Simulation summary

1. 2H-WSe2 [P63/mmc]: r²SCAN+rVV10 net magnetization 0.0 μ_B/atom
2. +1.5% strained surface of H2N–Si–NH–Si–OH dimers: PBE strain and steric energy -0.16 eV per dimer
3. M'-YTaO4 [P2/c]: HSE06 theoretical VBM–CBM gap 5.7 eV [expt.: optical gap = 5.1 eV (at an unstated temperature, from absorption and luminescence, on a powder)]
4. Nb2CS2 [R-3m]: r²SCAN+rVV10 interlayer sliding barrier 1.63 meV Å⁻²
5. KLaF4 [P4/mmm]: r²SCAN density ρ 4.11 g/cm³, E_compound − E_competing phases 19 meV/atom, E_coh 5.39 eV per atom
6. 1200 °C-grown Si with 10^19.82/cm³ B doping: HSE (25% exact exchange in Si, 33% in Ge) acceptor level E_A 0.0283 eV
7. TlCdAsS3 [C2/m]: r²SCAN+rVV10 cell volume per atom 25 A^3/atom
8. Y2CAt2 [R-3m]: r²SCAN+rVV10 interlayer sliding barrier 1.04 meV Å⁻²
9. Cu with 0.17% Nb, 60 nm grains and Σ5(310) boundaries: PBE self-diffusion activation energy in the solute-covered boundary 1.41 eV, segregation energy E_seg -1.40 eV
10. Pt3Al [Pm-3m], (221) surface: PBE surface energy 1.8 J m⁻²
11. HO–Si(O)–O–Si–SH surface dimer at +0.5% strain: PBE strain and steric energy 0.32 eV per dimer
12. Nd4CdS5F4 [P4/nmm]: r²SCAN average surface energy of the equilibrium crystal shape 0.62 J m⁻², surface area fraction of the dominant form on the equilibrium crystal shape 49 %, equilibrium morphology flatness 2.05, elongation of the Wulff shape 1, Wulff shape sphericity Ψ 0.82, E_f of a 5 nm nanoparticle -2.871 eV per atom
13. YCuTe2 [P63mc]: HSE06 theoretical direct gap E_g^dir 1.91 eV
14. cubic perovskite CsCaCl3 [Pm-3m]: r²SCAN+rVV10 self-trapping energy E_ST of a hole 0.97 eV, hole polaron level depth (ε_pol − E_VBM) 2.83 eV
15. LiAsF6 [R-3], (01-12) surface: r²SCAN+rVV10 surface energy 0.2 J m⁻²
16. CsTh3As4 [R-3m]: r²SCAN cell volume per atom 32 A^3/atom